Q: What does HSE06 give for CuSrGe3 (I4mm)?
A: The volume per atom is 20.2 Å³ per atom.

Q: What does r²SCAN give for AuPd (R-3m) (remark: doubtful: two programs disagree under PBEsol)?
A: The volume per atom is 16.2 Å³ per atom.

Task: estimate the LDA result for Te2Se (R3m).
Answer: volume per atom 28.7 Å³ per atom

Q: What does HSE06 give for NbLaSr2O6 (C2/m)?
A: The volume per atom is 15.1 Å³ per atom.

Task: estimate the LDA result for V2TiS4Se2 (P-3m1) (remark: doubtful).
Answer: volume per atom 17.1 Å³ per atom

Task: estimate the SCAN+rVV10 result for boron nitride (BN) (P-6m2) (+1% [0001] uniaxial strain).
Answer: volume per atom 8.8 Å³ per atom
When unstrained BN (F-43m) is measured, the volume is 5.91 Å³/atom (diffraction).

Task: estimate the BLYP result for MgRbAs (P4/nmm).
Answer: volume per atom 31.2 Å³ per atom

Q: What does PBEsol give for CuPt-ordered AlInP2 (-1% [0001] uniaxial strain)?
A: The volume per atom is 22.6 Å³ per atom.

Q: What does GAM give for zinc-blende ZnSe (F-43m) (+1.5% uniaxial strain along [111])?
A: The volume per atom is 25.1 Å³ per atom.
Experimentally, unstrained ZnSe (F-43m) has a volume of 22.55 Å³/atom (diffraction).

Task: estimate the LDA result for AlAgSiTe2Se2 (C2).
Answer: volume per atom 25.8 Å³ per atom

Q: What does PET-OMat-S (machine-learned potential) give for Ga2Sc6N (Fm-3m)?
A: The volume per atom is 19.1 Å³ per atom.

Task: estimate the HSE12s result for CoW3 (Pm-3n) (remark: doubtful).
Answer: volume per atom 15.1 Å³ per atom

Q: What does N12 give for barium monosilicide (BaSi) (Imma)?
A: The volume per atom is 26.5 Å³ per atom.
When BaSi (Cmcm) is measured, the volume is 30.97 Å³/atom (diffraction).

Q: What does r²SCAN give for ScNi6P4 (P-6m2)?
A: The volume per atom is 11.8 Å³ per atom.

Q: What does r²SCAN+SOC give for CuRuNb (I4mm)?
A: The volume per atom is 14.5 Å³ per atom.

Task: estimate the rev-vdW-DF2 result for wurtzite zinc telluride (under biaxial strain of -2.4% in the (10-10) plane).
Answer: volume per atom 28.7 Å³ per atom
Experimentally, unstrained ZnTe (P63mc) has a volume of 27.59 Å³/atom (diffraction).